Sr₂BN₂Br [No. 166] ((0001)-plane biaxial strain: -3%) was studied in GW (G0W0@PBEsol), where its computed band gap equals 4.17 eV.
Within PBE0@PBE, HfGeO₄ [No. 65] is found to have a computed band gap of 4.30 eV.
Within rev-vdW-DF2, orthorhombic GeSe is found to have a computed band gap of 0.62 eV. In the lab, it shows a band gap of 1.2 eV (optical).
InGaSb2 [P3m1] was studied in PW91, where its computed band gap equals 0.00 eV. Measurements on Ga0.5In0.5Sb (alloy, F-43m) find a band gap of 0.43 eV.
InBAl₂As₄ [No. 6] (uniaxial ε_[100] = -2.4%, ε⊥ = 0) was studied in GGA-PBEsol, where its computed band gap equals 0.47 eV.
TaO₂F [No. 123] was studied in GW (G0W0@PBE), where its computed band gap equals 2.91 eV. Experiment gives TaO2F (Pm-3m) an optical gap of 4.1 eV (powder, diffuse reflectance).
LiCl [P63mc] (-2.4% biaxial strain in the (0001) plane) was studied in GW (G0W0@LDA), where its computed band gap equals 8.98 eV. Experimentally, unstrained LiCl (Fm-3m) has a band gap of 9.5 eV (approximate, exciton absorption not clearly separated, optical absorption).
Mo3Ru6Ni [P3m1] (+1.5% uniaxial strain along [1-100]) was studied in GGA-PBEsol, where its computed band gap equals 0.00 eV.
A two-dimensional crystal of ordered Ta₀.₅Nb₀.₅TeSe was studied in GGA-PBE, where its computed band gap equals 0.00 eV.
anatase HfO2 [I41/amd] (at 9 GPa) was studied in GW (G0W0@PBEsol), where its computed band gap equals 6.45 eV. Experiment gives HfO2 (phase not stated) at ambient pressure a band gap of 5.5 eV (bulk).
MnSe₂ [No. 205] (moments aligned ferromagnetically) was studied in HSE, where its computed band gap equals 0.00 eV.
BiPF₁₀ [No. 2] ((010)-plane biaxial strain: +2%) was studied in HSE06@PBE, where its computed band gap equals 3.93 eV.
Within GGA-PBE, AgAl [No. 198] is found to have a computed band gap of 0.00 eV.
Within B3LYP, ordered KCl₀.₅Br₀.₅ [No. 123] is found to have a computed band gap of 6.12 eV.
Within GW (G0W0@PBE), TiSiC₂ [No. 186] is found to have a computed band gap of 1.67 eV.
Within HSEsol, ordered Al₀.₅In₀.₅Sb [No. 156] is found to have a computed band gap of 0.00 eV.